DFT results

Calculations on monoclinic Al8P5Sb3 (Pm) with HSE06 hybrid DFT yield a calculated direct band gap of 1.068 eV.
With DFT (PBEsol), we obtain for orthorhombic ZrSi2C3 (Imm2) (at the lattice parameters of TiSi2C3) (remark: without LO-TO splitting) an ω_max(Γ) of 867 cm^-1.
Calculations on tetragonal Rb2NaTiOF5 (I4mm) with AM05 yield an average volume per atom of 15.8 Å3/atom.
Calculations on tetragonal KMnSe2 (I-4m2) (at the lattice parameters of KMnTe2) with PBEsol+DMFT yield a maximum PM-phase persistent d-shell moment of 3.840 μB and a max. d-shell μ_inst of 3.986 μB.
With HISS, we obtain for tetragonal ZnGa2SiAs4 (I-42m) (ε_biax = +1% in the (100) plane) a calculated VBM–CBM gap of 1.99 eV.
With HSE06 hybrid DFT, we obtain for AuIn2Ga (R3m) a formation energy of -0.08 eV/atom.
Calculations on trigonal BeZn5S4Te2 (P3m1) with PET-MAD-S 1.6 (machine-learned potential) yield a formation energy of -0.82 eV/atom.
Calculations on monoclinic HgAlTlSnBr4 (Cm) with PET-MAD-S 1.6 (machine-learned potential) (remark: doubtful: it relaxed to a cell whose proportions differ from the given one's by over 8%) yield a bulk modulus K of 14 GPa.
With r2SCAN meta-GGA, we obtain for CdGa2O4 (Fd-3m) (on the lattice of CdIn2O4) an average nearest-neighbor distance ⟨dNN⟩ of 2.158 angstrom and a mean distance d_avg of the 6 nearest atoms from the Ga site of 2.133 angstrom.
Calculations on Ge2Se3 (R-3m) with r2SCAN+rVV10 yield a formation energy of -0.20 eV/atom.
Calculations on cubic tetracobalt nitride (Pm-3m) with r2SCAN+SOC yield a density of states within about 0.2 eV of the Fermi energy of 0.992 states/eV per atom, a largest single-site spin moment (m_max) of 2.081 μB and a largest single-atom μ_orb (magnitude) of 0.078 μB. When Co4N (Pm-3m) is measured, the ordered moment is 1.48 μB (film, for Co, 300 K, XMCD).
With DFT (PBEsol), we obtain for tetragonal CaCdF4 (I4_1/amd) (at the lattice parameters of CaZnF4) an εs of 7.6.
With N12, we obtain for rhombohedral InGaN2 (R-3m) (ε_biax = +0.8% in the (10-10) plane) a total energy per atom referenced to zero strain of 0.748 meV atom⁻¹ and a half-trace of the in-plane stress tensor (compression negative) of 2.597 GPa.
With r2SCAN meta-GGA, we obtain for tetragonal Cs2MoOF5 (I4mm) (ε_biax = -1.2% in the (001) plane) a calculated VBM–CBM gap of 1.65 eV.
With DFT (PBEsol), we obtain for Mg2PAs3 (Cmc21) a bulk modulus K of 52 GPa.
Calculations on cubic RhAsSe (P2_13) with r2SCAN meta-GGA yield a theoretical density of 8.021 g cm⁻³, an average nearest-neighbor distance ⟨dNN⟩ of 2.443 angstrom, a lattice constant a of 5.969 angstrom and a mean distance d_avg of the 4 nearest atoms from the As site of 2.454 angstrom. In experiments on RhAsSe (pyrite type, Pa-3), the density is 8.16 g/cm³ (298 K, X-ray density).